PBEsol run on Y2Sc6Sb3As5 (space group Imm2) finished: volume = 22.7 Å³/atom
PBEsol run on CrNi3 (space group P63/mmc), neutral Cr vacancy (V_Cr), 24-atom simulation cell, Ni-rich chemical potentials finished: formation energy = 1.37 eV
r2SCAN run on C2MoTa3 (space group P3m1), neutral C self-interstitial (C_i), 24-atom host supercell finished: density of states within about 0.4 eV of the Fermi level = 0.341 states/eV per atom
HSE06+D3(BJ) run on Pt4Se8Te2Ti (space group P3m1), neutral Te-on-Pt antisite defect (Te_Pt) (site 3 of 4), 45-atom host supercell finished: net spin moment of the cell = 0.277 μB, largest spin moment on one atom = 0.124 μB
HSE06 run on Fe6Co2N, (101) film, about 8 Å thick (on the ordered crystal's own axes), with Cu for the outermost Co finished: calculated band gap = 0.00 eV
r2SCAN run on CuTe2Zr6 (space group P31m), Cl replacing Te (Cl_Te), sublattice concentration 1/12 finished: substitution energy = 1.48 eV
PET-OMAD-S (machine-learned potential) run on Pd3RhTe6 (space group R3), neutral interstitial H atom (H_i), 30-atom host supercell, chemical potentials taken from the elemental phases finished: formation energy = 0.30 eV
PBEsol+DMFT run on MnPt3Sb8 (space group R-3), neutral interstitial H atom (H_i), 24-atom host supercell (remark: not the ground state) finished: largest lasting moment of a d shell in the paramagnet = 3.004 μB, largest instantaneous moment of a d shell = 3.232 μB
PBEsol run on ordered CaIr2Ga1.5Al0.5 (space group P-4m2), Zn replacing Ga (Zn_Ga) (4-fold site), sublattice concentration 1/12 finished: density of states within about 0.4 eV of the Fermi level = 0.420 states/eV per atom
AM05 run on Ag2Au (space group I4/mmm) finished: density of states within about 0.4 eV of the Fermi level = 0.276 states/eV per atom
PBEsol run on CaO6Sr5 (space group C2/m) finished: volume = 16.3 Å³/atom
MVS run on SbSiV (space group P4/nmm), (100) slab, t_film = 3.5 Å finished: magnetic moment = 0.65 μB/atom
LDA run on C2CuGaHf4 (space group P-6m2), Zn replacing Cu (Zn_Cu), sublattice concentration 1/4 finished: density of states within about 0.4 eV of the Fermi level = 0.506 states/eV per atom
r2SCAN run on Co3Fe3Ni2Pt2 (space group Pm), Pd replacing Pt (Pd_Pt) (14-fold site), sublattice concentration 1/6 finished: density of states within about 0.4 eV of the Fermi level = 0.641 states/eV per atom, spin polarisation near the Fermi level = -60.61 %, net spin moment of the cell = 49.64 μB, largest spin moment on one atom = 3.014 μB
MACE-MPA-0 (machine-learned potential) run on IrPt3 (space group Pm-3m), neutral H interstitial, 32-atom cell, Ir-rich finished: formation energy = 0.49 eV
PBEsol run on AlLa (space group Cmcm) finished: elastic Debye temperature = 286.6 K
r2SCAN+SOC run on CuGe2LaRh (space group I-4m2), (100) slab, t_film = 8.4 Å finished: work function = 3.75 eV
r2SCAN run on ε-FeSi-type nickel monosilicide, Sn replacing Si (Sn_Si), sublattice concentration 1/16 finished: lattice constant a = 4.508 Å, mean distance from the doped site to its 7 nearest neighbours = 2.552 Å, change in volume per atom = 2.920 %
r2SCAN run on Mg2SiSnSr (space group I4mm), Sb replacing Sn (Sb_Sn), sublattice concentration 1/5 finished: density of states within about 0.4 eV of the Fermi level = 0.306 states/eV per atom
rev-vdW-DF2 run on Al3RuSc3Sn2 (space group P-62m) finished: density of states within about 0.4 eV of the Fermi level = 0.369 states/eV per atom
HSE06 run on InAuNiSn (space group P3m1), neutral In interstitial, 36-atom cell, from the pure elements (remark: doubtful: it includes the strain energy of another functional's geometry) finished: formation energy = 0.79 eV
r2SCAN run on TiO2 (space group C2/c) (remark: doubtful: it includes the strain energy of another functional's geometry) finished: formation energy = -3.22 eV/atom [lab value: TiO2 (rutile, P42/mnm): formation enthalpy = -218 kcal/mol]
r2SCAN run on neptunium (Np) (space group P4/nmm) finished: volume = 18.1 Å³/atom [lab value: Np (Pnma): volume = 19.22 Å³/atom (diffraction)]
LDA run on willemite-II Si3N4 (space group I-43d), neutral N vacancy, 28-atom cell, N-rich finished: formation energy = 6.21 eV